LaRbS2 (R-3m) was studied in HSE, where its theoretical direct band gap equals 3.78 eV.
Within r²SCAN, CuNi4O5 (C2/m) is found to have a theoretical direct band gap of 1.19 eV.
BaBiF6 (P1) was studied in HSE, where its theoretical direct band gap equals 2.78 eV.
Li2O4W (C2/c) was studied in HSE, where its theoretical direct band gap equals 6.60 eV.
CsAgTe (I4/mmm) was studied in HSE, where its theoretical direct band gap equals 2.12 eV.
Within HSE, Cs2TlScF6 (R3) is found to have a theoretical direct band gap of 6.87 eV.
Within HSE, Ba2CdH6 (I4/mmm) is found to have a theoretical direct band gap of 3.39 eV, a calculated density of 4.87 g/cm³ and an energy relative to competing phases of 15 meV atom⁻¹.
kesterite Cu2ZnSnSe4 (I-4) was studied in HSE, where its theoretical direct band gap equals 0.88 eV, its calculated density equals 5.54 g/cm³ and its energy relative to competing phases equals -15 meV atom⁻¹. When it is measured, the band gap is 1.04 eV and the density is 5.67 g/cm³.
Within HSE, Cl3CoK (P4/mmm) is found to have a theoretical direct band gap of 4.00 eV.
Within r²SCAN, chalcopyrite As2MgSi (I-42d) is found to have a theoretical direct band gap of 1.52 eV. When As2MgSi (I-42d) is measured, the band gap is 1.83 eV.
ordered Hf0.5Zr0.5O2 (P2_1/m) was studied in HSE, where its theoretical direct band gap equals 4.68 eV.
Within r²SCAN, AlH6LiMg (P2_1) is found to have a theoretical direct band gap of 4.55 eV.
Within HSE, orthorhombic CaO3Sn is found to have a theoretical direct band gap of 4.37 eV.
Within optB86b-vdW, LiOH·H2O (C2/m) is found to have a theoretical direct band gap of 5.04 eV.
Within r2SCAN+rVV10, ClGdO2Tl2 (P-3m1) is found to have a theoretical direct band gap of 1.27 eV.
CsBa2Cl5 (I4/mcm) was studied in HSE, where its theoretical direct band gap equals 6.38 eV.
Within HSE, defect chalcopyrite CdGa2Se4 (I-4) is found to have a theoretical direct band gap of 2.44 eV. In experiments on it, the smallest direct gap is 2.43 eV (optical absorption).
HfLuO6Sb (P2/c) was studied in r2SCANh, where its theoretical direct band gap equals 4.88 eV, its theoretical SOC-corrected band gap equals 4.88 eV, its calculated density equals 9.01 g/cm³ and its energy relative to competing phases equals 5 meV atom⁻¹.
Within r²SCAN, FK3Mn2P2 (R-3m) is found to have a theoretical direct band gap of 0.86 eV.
Within HSE, LaLiOTe (P4/nmm) is found to have a theoretical direct band gap of 3.12 eV.
Ca2MgGe2O7 (P-421m) was studied in r2SCANh, where its theoretical direct band gap equals 5.35 eV, its calculated density equals 3.68 g/cm³ and its energy relative to competing phases equals 55 meV atom⁻¹.
AlCuMg2Se4 (Pmn2_1) was studied in HSE, where its theoretical direct band gap equals 2.79 eV.
Br6RaTh (P-1) was studied in HSE, where its theoretical direct band gap equals 4.69 eV.
CsPaS3 (R-3m) was studied in HSE, where its theoretical direct band gap equals 2.18 eV and its theoretical SOC-corrected band gap equals 2.08 eV.